First-principles data

Tb<sub>2</sub>CuAuZn<sub>2</sub> (Pmc2<sub>1</sub>, No. 26); GGA-PBE; V/N 20.0 A^3/atom
U<sub>3</sub>Ni<sub>12</sub>Ir<sub>8</sub>B<sub>6</sub> (Fm-3m, No. 225); the learned potential PET-OMATPES, at its own relaxed structure and not DFT's; volume after relaxation with a machine learning potential 12.04 A^3/atom; formation energy ΔE<sub>f</sub> with structures relaxed and evaluated by a machine-learned interatomic potential -0.344 eV per atom; energy relative to competing phases from a machine-learning potential at its own optimized geometries 108 meV atom⁻¹
BaLuCuSe<sub>3</sub> (Cmcm, No. 63); HSE; formation enthalpy -1.78 eV per atom
LaRu (Pm-3m); GGA-PBE; V/N 22.6 A^3/atom
LuOs<sub>2</sub>B<sub>2</sub> (Fddd, No. 70); r²SCAN; ρ<sub>calc</sub> 13.50 g/cm3; energy above the convex hull of competing phases 45 meV atom⁻¹; atomization energy per atom 7.09 eV per atom; density of states at the Fermi energy 0.28 per eV per atom
Rb<sub>2</sub>LiMoCl<sub>6</sub> (R3, No. 146); r²SCAN; calculated direct band gap 2.05 eV
Ti<sub>2</sub>Rh (I4/mmm, No. 139); r²SCAN; shear modulus 91 GPa; elastic modulus 232 GPa
BaTiF<sub>6</sub> (R-3m, No. 166); r²SCAN; V/N 14.3 A^3/atom
RhH<sub>3</sub> (Immm, No. 71); a learned potential, which relaxed it where DFT didn't; MLIP-optimized volume 6.54 A^3/atom; ML-potential formation energy at its own relaxed geometry 0.099 eV per atom; energy above hull after MLIP-only relaxation 109 meV atom⁻¹
SrFeAlO<sub>4</sub> (P6<sub>3</sub>, No. 173); r2SCAN+U; total magnetic moment per atom 0.00 μB per atom
NbNiB (Pnma); r²SCAN; V/N 10.9 A^3/atom; vs measured: NbNiB (Cmcm): volume 11.41 Å³/atom (diffraction)
Mg<sub>2</sub>Ga<sub>5</sub> (I4/mmm, No. 139); GGA-PBE; bulk modulus 52 GPa
Ti<sub>9</sub>N (C2/m, No. 12); r²SCAN; formation enthalpy -0.40 eV per atom
LaLuSe<sub>3</sub> (Cmcm, No. 63); an optimally tuned hybrid with spin-orbit coupling; calculated band gap E<sub>g</sub> 1.39 eV
CrNbI<sub>6</sub> (P-31m, No. 162); HSE; calculated direct band gap 0.87 eV
Cr<sub>2</sub>Re<sub>2</sub>Mn (I4/mmm, No. 139); GGA-PBE; bulk modulus 241 GPa